Calculated properties

ZnGeN₂ (zinc germanium nitride) in P3m1, (11-20) surface, 9.5 Å thin film by GGA-PBE (remark: doubtful: the gap is so narrow that the bands may be crossed or inverted) -> theoretical band gap 0.12 eV; vs expt.: bulk ZnGeN2 (Pna21): band gap = 3.2 eV (powder, diffuse reflectance at room temperature)
ZnPb in P4/mmm by GGA-PBEsol -> theoretical band gap 0.00 eV
WTe₂ (tungsten ditelluride), sheet by HSE06+D3(BJ)-ATM -> theoretical band gap 1.66 eV
ZrSnS₄, sheet by LDA (remark: doubtful: the gap is so narrow that the bands may be crossed or inverted) -> theoretical band gap 0.06 eV
Ca3ZnO4 in P-43m by r²SCAN -> theoretical band gap 2.87 eV
AlTaO₄ (aluminum tantalate) in I-4m2, (100) surface, 7.6 Å thin film by HSE06@PBE -> theoretical band gap 5.05 eV
Y2InN3 in P4/mmm by r²SCAN -> theoretical band gap 0.59 eV
Pd (palladium) in Fd-3m, (001) surface, 8.4 Å thin film by GGA-PBEsol -> theoretical band gap 0.00 eV; vs expt.: bulk Pd (Fm-3m): band gap = 0 eV (a metal, no gap)
Al (aluminum), (110) film, t ≈ 7 Å, outermost Al atoms replaced with In by GGA-PBE -> theoretical band gap 0.00 eV
wurtzite BeO in P63mc, (11-20) surface, 10.8 Å film by PW91 -> theoretical band gap 6.02 eV; vs expt.: bulk BeO (P63mc): band gap = 10.6 eV
AlZr in P-6m2, (11-20) surface, 9.2 Å thin film by optB86b-vdW -> theoretical band gap 0.00 eV; vs expt.: bulk AlZr (Cmcm): band gap = 0 eV (metallic, no gap)
PbBrI in R3m by rev-vdW-DF2 -> theoretical band gap 2.32 eV
ordered BiBr₀.₅Cl₂.₅, sheet by HSE06@PBE -> theoretical band gap 4.19 eV
Sn₃S₅Se in R3, sheet, 1L by PBE+D3(BJ) -> theoretical band gap 1.39 eV
PdAu in R-3m, (11-20) surface, 9.9 Å thin film by GGA-PBE -> theoretical band gap 0.00 eV
HfS₂ (hafnium disulfide) in I-42d, (110) surface, 5.8 Å thin film by r²SCAN (remark: doubtful: the cells may differ in a second way, such as a distortion that only some of them made, so their differences needn't come from the stated change) -> theoretical band gap 2.20 eV; vs expt.: bulk HfS2 (P-3m1): band gap = 1.96 eV
sinoite (disilicon dinitride oxide), (010) surface, 5.5 Å thin film by GGA-PBE -> theoretical band gap 2.60 eV
SrH₂ (strontium hydride) in Fm-3m, (111) surface, 16.9 Å thin film by HSE06@PBE -> theoretical band gap 2.19 eV
ordered NaSbTe₀.₅Se₁.₅ in Pm by GGA-PBEsol -> theoretical band gap 0.62 eV
HfO2 in P21212, (010) surface, 7.7 Å film by GGA-PBEsol -> theoretical band gap 2.08 eV; vs expt.: HfO2 (phase not stated): band gap = 6.0 eV (gate dielectric)
ordered Mg₀.₅Zn₀.₅O in Cmmm by GGA-PBE -> theoretical band gap 2.13 eV; vs expt.: Mg0.5Zn0.5O (alloy): band gap = 4.5 eV (film, metastable solid solution)
InSe (indium monoselenide) in Pnnm, (001) surface, 6.2 Å thin film by GGA-PBEsol (remark: doubtful) -> theoretical band gap 0.67 eV; vs expt.: bulk InSe (phase not stated): band gap = 1.25 eV
rutile-type silica, (110) surface, 5.9 Å thin film by HSE06@PBE -> theoretical band gap 6.16 eV; vs expt.: bulk SiO2 (P42/mnm): optical gap = 8.75 eV (single crystal, 290 K, optical absorption threshold)
rock-salt rubidium bromide in Fm-3m by LDA -> theoretical band gap 4.31 eV; vs expt.: band gap = 7.4 eV (rocksalt)
Li₂ZnSi₃ in P3m1 by rSCAN -> theoretical band gap 0.00 eV
sanmartinite (zinc tungstate), (001) surface, 5.0 Å thin film by HSE06@PBE -> theoretical band gap 5.72 eV
Cd2HgSTe2 in Imm2 by HSE06@PBE -> theoretical band gap 0.79 eV
HfPtS4 in P2/m, sheet, 2 layers by HSE06 (remark: doubtful: the cells may differ in a second way, such as a distortion that only some of them made, so their differences needn't come from the stated change) -> theoretical band gap 1.72 eV
ordered W₀.₅Mo₀.₅Se₂ in C2/m, sheet, 1L by LDA -> theoretical band gap 1.51 eV; vs expt.: W0.5Mo0.5Se2 (monolayer, P63/mmc): optical gap = 1.57 eV (monolayer, 300 K, photoluminescence)
C54-titanium disilicide, (100) surface, 4.8 Å thin film by PW91 -> theoretical band gap 0.00 eV; vs expt.: bulk TiSi2 (face-centred orthorhombic, Fddd): band gap = 0 eV (a metal, no gap)
W2SeTe3 in Pmm2 by GLLB-SC -> theoretical band gap 1.01 eV
CaF₂ (calcium fluoride), (111) film, t ≈ 9 Å, outermost F atoms replaced with Br by HSE06 -> theoretical band gap 5.43 eV